DD-r2SCANH run on Ca3Bi2Se6 (R-3m) finished: computed minimum direct band gap = 1.770 eV
r²SCAN run on Li4HCl2Br (P2/m) finished: crystal density = 2.256 g cm⁻³, mean NN distance = 2.314 angstrom, lattice parameter a = 6.162 angstrom, lattice constant b = 3.654 angstrom, c = 6.171 angstrom, cell angle beta (conventional cell) = 108.0 deg
HSEsol run on Mg2YSi2 (P4/mmm) finished: computed E_g = 0.00 eV
PBEsol run on Ge6SiC (R3m), uniaxial strain ∥ [0001]: -0.5% finished: lowest optical phonon frequency at Γ (imaginary shown as negative) = 52.74 cm-1
PBEsol run on Cu3Au-type Ni3Sn, uniaxial strain ∥ [001]: -0.8% finished: average volume per atom = 12.4 Å3/atom; vs expt.: unstrained Ni3Sn (Pm-3m): volume = 13.03 Å³/atom (diffraction)
HSE06 run on ScHf4Ti (Amm2), biaxially strained by +1.2% in the (100) plane finished: average volume per atom = 22.4 Å3/atom
r²SCAN run on ordered HgSe0.125Te0.875 (P-42m) finished: lowest optical phonon frequency at Γ (imaginary shown as negative) = 12.03 cm-1
TASK run on MnIn2S2Se2 (P1), same cell size and shape as MnGa2S2Se2 finished: magnetization M = 0.71 μ_B/atom
r²SCAN run on AgY2 (P4/mmm), same cell size and shape as MgY2 finished: ρλ along the c-axis = 32.48 10⁻¹⁶ Ω m²
PET-OMAD-S (machine-learned potential) run on TiCd2Sn (P4/mmm) finished: formation enthalpy = -0.13 eV/atom
LDA run on SrCaPd2Au8 (Imm2) (remark: doubtful: it includes the strain energy of another functional's geometry) finished: mixing energy relative to SrPdAu4 and CaPdAu4 in the P-6m2 structure = -1.069 meV/atom
PBEsol run on Nb3Ru6In2Ga (Immm) finished: formation enthalpy = -0.33 eV/atom
PET-OMat-S (machine-learned potential) run on MgPb2S3 (Immm) finished: modulus of rigidity (Hill average) = 29.54 GPa, Young's modulus (Voigt–Reuss–Hill average) = 75.20 GPa, ν_H = 0.273, longitudinal sound velocity v_l (polycrystalline) = 3.923 km/s, shear sound speed (polycrystalline) = 2.192 km/s, Debye temperature from elastic constants = 251.6 K
r2SCAN+SOC run on BaPtZnGa2 (I-4m2) finished: formation enthalpy = -0.57 eV/atom
HISS run on ScAu2Zn (Fm-3m) finished: average volume per atom = 17.5 Å3/atom
AM05 run on AgZnSn (P63mc) finished: formation enthalpy = 0.14 eV/atom
HSE06+D3 run on PSF3 (thiophosphoryl trifluoride) (Pmn2_1), P = 0.5 GPa finished: lowest optical phonon frequency at Γ (imaginary shown as negative) = 44.41 cm-1
GFN1-xTB (tight binding) run on Ga5P2As2Sb (I-4m2) finished: modulus of rigidity (Hill average) = 28.96 GPa, Young's modulus (Voigt–Reuss–Hill average) = 75.03 GPa, C11 = 105.5 GPa, C12 = 30.57 GPa, C13 = 46.69 GPa, C33 = 91.21 GPa
PBEsol run on CaPbScIn (F-43m) finished: average DOS within approximately ±0.2 eV of the Fermi level = 0.744 states/eV per atom, average electron speed at the Fermi level = 4.825 10⁵ m/s
PET-OMat-S (machine-learned potential) run on Nb4CN3 (Cmm2) (remark: without LO-TO splitting) finished: highest Γ-point phonon frequency = 631 cm-1
OFR2 run on cassiterite (stannic oxide), biaxially strained by +0.75% in the (100) plane finished: average volume per atom = 12.2 Å3/atom; vs expt.: unstrained SnO2 (P42/mnm): volume = 11.92 Å³/atom (diffraction)
PBEsol run on Ca2RhNiZn (Imm2) finished: average volume per atom = 19.0 Å3/atom
HSE06 run on ordered MgSe0.5Te0.5 (P3m1), biaxially strained by -1.5% in the (0001) plane finished: computed E_g = 2.58 eV
PBEsol run on V2Ru2PtAu3 (Fmmm) finished: K_0 = 236 GPa